Calculated properties

According to SevenNet-0 (machine-learned potential), a sheet of TaS2 (remark: without LO-TO splitting) has an ω_max(Γ) of 348 1/cm.

According to DFT (LDA), ZrTiCu2 (space group P4mm) has a magnetic moment of 0.0 μB/atom.

According to optB88-vdW, Ge2ZrHfO6 (space group Pmm2) (remark: doubtful) has a direction-averaged hole mass m_h (harmonic mean) of 0.788 m₀.

According to DFT (PBE), a sheet of molybdenum dioxide (MoO2) has an EA of 5.9 eV.

At the PET-OMat-S (machine-learned potential) level, CoNiCu (space group I4mm) shows a cell volume per atom of 11 Å3/atom.

According to DFT (r2SCAN), hcp elemental silver (space group P6_3/mmc) (starting from hexagonal close packing) has a DOS within ~0.2 eV of E_F of 0.270 states/eV per atom and a Fermi velocity averaged over the Fermi surface of 13.89 10⁵ m/s.

According to MACE-MPA-0 (machine-learned potential), TiTaNbIr9 (space group P4mm) has an E_form of -0.7 eV per atom.

At the DFT (LDA) level, Na4Rh2HgSi (space group R3m) shows a crystal density of 6.522 g/cm3, a nearest-neighbor distance averaged over all atoms of 2.636 Å, an a-axis lattice constant of 4.542 Å, a c-axis length of 22.50 Å and a Na-site bond distance averaged over the first neighbor shell of 2.932 Å.

At the DFT (PBE) level, Hf3Zr2C2N3 (space group Cm) (-3% isotropic strain within the (100) plane) shows a cell volume per atom of 12 Å3/atom.

At the PBE+D3(BJ) level, Ti2Cl3I3 (space group Amm2) shows a cell volume per atom of 30 Å3/atom.

According to DFT (PBE), Fe3Co5 (space group Pmm2) has a crystal density of 8.463 g/cm3, a nearest-neighbor distance averaged over all atoms of 2.468 Å, an a-axis lattice constant of 2.503 Å, a b-axis lattice constant of 7.258 Å, a c-axis length of 4.992 Å and a mean Co-site bond distance (CN = 12) of 2.515 Å.

At the DFT (PBE) level, InSn (space group Cmme) (P = 1 GPa) shows an a-axis lattice constant of 4.565 Å, a b-axis lattice constant of 4.565 Å, a c-axis length of 10.47 Å, a crystal density of 7.109 g/cm3, a nearest-neighbor distance averaged over all atoms of 3.228 Å and a shortest In–neighbor distance in the first coordination shell of 3.228 Å.

According to DFT (PBEsol), LiRhAl2 (space group Fm-3m) (+1% isotropic strain within the (001) plane) has a frequency of the lowest Γ-point optical mode (negative values denote imaginary frequencies) of 209.6 1/cm.

At the DFT (r2SCAN) level, Pb2MgSe2Te (space group P-3m1) (remark: without LO-TO splitting) shows an ω_max(Γ) of 214 1/cm.

At the r2SCAN+D3(BJ)-ATM level, Mo4Se5Te3 (space group Pm) shows a G_VRH of 30.08 GPa, a VRH Young's modulus of 72.84 GPa and a Voigt-Reuss-Hill Poisson ratio ν_VRH of 0.211.

According to DFT (PBEsol), Zr2Ta5C7 (space group C2/m) ([001] axis strained uniaxially by -1.6%) has a DOS within ~0.4 eV of E_F of 0.287 states/eV per atom, a ΔE vs. the undeformed cell of 5.300 meV per atom and a σ (uniaxial, tension positive) of -9.472 GPa.

According to PET-OMat-S (machine-learned potential), Ta3NbAl8 (space group P3m1) has a frequency of the lowest Γ-point optical mode (negative values denote imaginary frequencies) of 88.67 1/cm.

At the DFT (PBEsol) level, Na4RuIrO6 (space group C2) shows a magnetic moment of 0.2 μB/atom.

At the optB88-vdW level, hexagonal GST-147 shows a cell volume per atom of 33 Å3/atom.

According to DFT (r2SCAN), CuRuCoNi (space group F-43m) has a DOS within ~0.2 eV of E_F of 0.512 states/eV per atom, a Fermi velocity averaged over the Fermi surface of 3.347 10⁵ m/s, a spin polarization near the Fermi level of -38.11 % and a largest local spin magnetic moment μ_spin of 2.160 Bohr magnetons.

At the PBE+D3(BJ) level, iridium(IV) sulfide (IrS2) (space group Pnma) shows a cell volume per atom of 17 Å3/atom. When it is measured, the volume is 16.54 Å³/atom (diffraction).

At the LAK level, AlB3N2P2 (space group R3m) (P = 6 GPa) shows a direction-averaged hole mass m_h (harmonic mean) of 0.386 m₀.

At the MACE-MPA-0 (machine-learned potential) level, rock-salt rubidium fluoride shows a cell volume per atom of 23 Å3/atom. Experimentally, it has a volume of 22.43 Å³/atom (diffraction).

At the CHGNet 0.3.0 (machine-learned potential) level, Ti3VSi8 (space group C222) (-2% isotropic strain within the (001) plane) shows a cell volume per atom of 14 Å3/atom.

According to DFT (PBE), BaCaYPO6 (space group F-43m) (remark: without LO-TO splitting) has an ω_max(Γ) of 777 1/cm.

At the PW91 level, GaAlBAs3 (space group P3m1) shows a theoretical E_gap of 0.0 eV.

According to DFT (PBEsol), Mg3CdZn2Te6 (space group P3m1) has a direction-averaged hole mass m_h (harmonic mean) of 0.331 m₀, a G_VRH of 14.30 GPa, a VRH Young's modulus of 38.41 GPa, an elastic modulus C11 of 60.60 GPa and an elastic modulus C12 of 32.37 GPa.

At the DFT (PBEsol) level, Sr3Ru2O5Br2 (space group I4/mmm) shows an a-axis lattice constant of 3.963 Å, a c-axis length of 25.60 Å, a crystal density of 5.822 g/cm3 and a nearest-neighbor distance averaged over all atoms of 2.333 Å.

At the DFT (LDA) level, litharge (lead monoxide) (+0.75% isotropic strain within the (001) plane) (remark: doubtful) shows a direction-averaged hole mass m_h (harmonic mean) of 2.462 m₀.

At the DFT (PBE) level, rhombohedral aluminium carbide (space group R-3m) (-1.5% isotropic strain within the (0001) plane) shows a frequency of the lowest Γ-point optical mode (negative values denote imaginary frequencies) of 167.1 1/cm.

According to DFT (r2SCAN), Na3NbSe4 (space group I-43m) has a cell volume per atom of 26 Å3/atom.

At the DFT (PBEsol) level, barium chloride (BaCl2) (space group Pnma) shows a static relative permittivity of 10. Experimentally, it has a static permittivity of 11.4 (298 K, at 60 MHz).